{"compound": "Cs2Pb2Te3", "space_group": "C2/c, #15", "method": "HSE06", "calculated lowest direct bandgap [eV]": 1.29, "calculated fundamental gap including spin–orbit effects [eV]": 0.79}
{"compound": "ordered Cd0.2Zn0.8S", "space_group": "P3m1, #156", "method": "r2SCAN", "calculated lowest direct bandgap [eV]": 1.97, "experimental value": "Cd0.2Zn0.8S (alloy, F-43m): band gap = 3.25 eV (film, 190 nm, optical absorption)"}
{"compound": "CrV2O5", "space_group": "C2/c, #15", "method": "HSE06", "calculated lowest direct bandgap [eV]": 1.17}
{"compound": "Ag2PbP2O7", "space_group": "P-1, #2", "method": "HSE06", "calculated lowest direct bandgap [eV]": 4.30, "calculated fundamental gap including spin–orbit effects [eV]": 4.01, "calculated density [g/cm^3]": 5.61, "decomposition energy (negative if stable) [meV/atom]": -5}
{"compound": "AgGa2AsSe2", "space_group": "I-4m2", "method": "HSE06", "calculated lowest direct bandgap [eV]": 0.92}
{"compound": "LiBi3Si2O9", "space_group": "P21/c, #14", "method": "r2SCAN", "calculated lowest direct bandgap [eV]": 3.67}
{"compound": "B2CS", "space_group": "I-42d", "method": "HSE06", "calculated lowest direct bandgap [eV]": 2.22}
{"compound": "Rb2HgSnS4", "space_group": "C2, #5", "method": "HSE06", "calculated lowest direct bandgap [eV]": 2.85, "calculated fundamental gap including spin–orbit effects [eV]": 2.85, "calculated density [g/cm^3]": 4.18, "decomposition energy (negative if stable) [meV/atom]": 10}
{"compound": "murdochite-type Ni6MnO8", "space_group": "Fm-3m", "method": "r2SCAN+U+rVV10", "calculated lowest direct bandgap [eV]": 2.68}
{"compound": "LaY7O12", "space_group": "C2/c, #15", "method": "HSE06", "calculated lowest direct bandgap [eV]": 5.64, "calculated fundamental gap including spin–orbit effects [eV]": 5.58, "calculated density [g/cm^3]": 5.20, "decomposition energy (negative if stable) [meV/atom]": 13}
{"compound": "GeSeS", "space_group": "P21/c, #14", "method": "HSE06+D3", "calculated lowest direct bandgap [eV]": 2.73, "calculated fundamental gap including spin–orbit effects [eV]": 2.71, "calculated density [g/cm^3]": 3.81, "decomposition energy (negative if stable) [meV/atom]": 23, "experimental value": "GeSeS (α): density = 4 g/cm³"}
{"compound": "Cd2SeS", "space_group": "Pna21", "method": "HSE06", "calculated lowest direct bandgap [eV]": 1.89}
{"compound": "La2MgTiO6", "space_group": "P21/c", "method": "HSE06", "calculated lowest direct bandgap [eV]": 5.01, "calculated fundamental gap including spin–orbit effects [eV]": 4.99, "calculated density [g/cm^3]": 6.09, "decomposition energy (negative if stable) [meV/atom]": -7}
{"compound": "LiZnAsO4", "space_group": "R3", "method": "HSE06", "calculated lowest direct bandgap [eV]": 5.22}
{"compound": "YAl3O6", "space_group": "C2/c, #15", "method": "HSE06", "calculated lowest direct bandgap [eV]": 6.54}
{"compound": "orthorhombic perovskite CdHfO3", "method": "HSE06", "calculated lowest direct bandgap [eV]": 4.06}